First-principles data

* cubic zinc manganese chromium sulfide (ZnMnCr4S8) (F-43m): r²SCAN calculated electronic band gap 1.0 eV
* monoclinic lithium nickel oxide (LiNiO2) (C2/m): r2SCANh magnetization M 0.0 μB/atom
* monoclinic barium arsenide (BaAs2) (Pc): r2SCAN+rVV10 theoretical density 5.40 g/cm3, decomposition energy ΔEd (compound minus competing phases) -3 meV per atom, cohesion energy 3.77 eV per atom
* hexagonal cesium arsenide (Cs3As) (P6_3/m): r2SCAN+rVV10 magnetization M 0.0 μB/atom
* triclinic Ag1 Bi1 P2 S6 (P-1): r2SCAN+rVV10 calculated electronic band gap 1.4 eV; vs lab value: band gap 1.7 eV (powder, 295 K, diffuse reflectance)
* monoclinic Br2 O2 Sr2 Zn1 (P2_1/m): HSEsol magnetization M 0.0 μB/atom
* tetragonal sodium silver aluminum telluride (NaAgAl2Te4) (I-4): r2SCAN+rVV10 atomic volume 32 A^3/atom
* orthorhombic rubidium gold antimonide (Rb2AuSb) (Cmcm): HSE calculated lowest direct bandgap 1.68 eV
* rhombohedral CuFeO2: r2SCAN+rVV10 atomic volume 11 A^3/atom; vs lab value: volume 11.41 Å³/atom (diffraction)
* cubic La-Ag-In compound La2AgIn (Fm-3m): GGA-PBE atomic volume 30 A^3/atom
* Na2Li3AuSb2 (P63/mmc), no spin: r²SCAN bulk elastic modulus 29 GPa
* trigonal lithium niobium oxide (Li3NbO4) (P-3m1): GGA-PBEsol atomic volume 12 A^3/atom; vs lab value: Li3NbO4 (C2/m): volume 9.48 Å³/atom (300 K, diffraction)
* α-Na3SbS4: r²SCAN magnetization M 0.0 μB/atom
* cubic platinum copper silicide (Pt2CuSi) (Fm-3m): r²SCAN theoretical density 14.83 g/cm3, decomposition energy ΔEd (compound minus competing phases) 210 meV per atom, cohesion energy 5.35 eV per atom, D(EF) 0.41 per eV per atom
* rhombohedral Bi1 Ca3 I3 S3 (R-3m): r2SCAN+rVV10 atomic volume 30 A^3/atom
* rhombohedral Fe-Co-Pd compound Fe2CoPd (R-3m): r²SCAN maximum local magnetic moment 3.22 μ_B, magnetic polarization J 1.92 T, magnitude of the spin polarization at the Fermi level 70 %, magnetic energy difference ΔE = E_other − EFM (lowest-energy other order) 37 meV per magnetic atom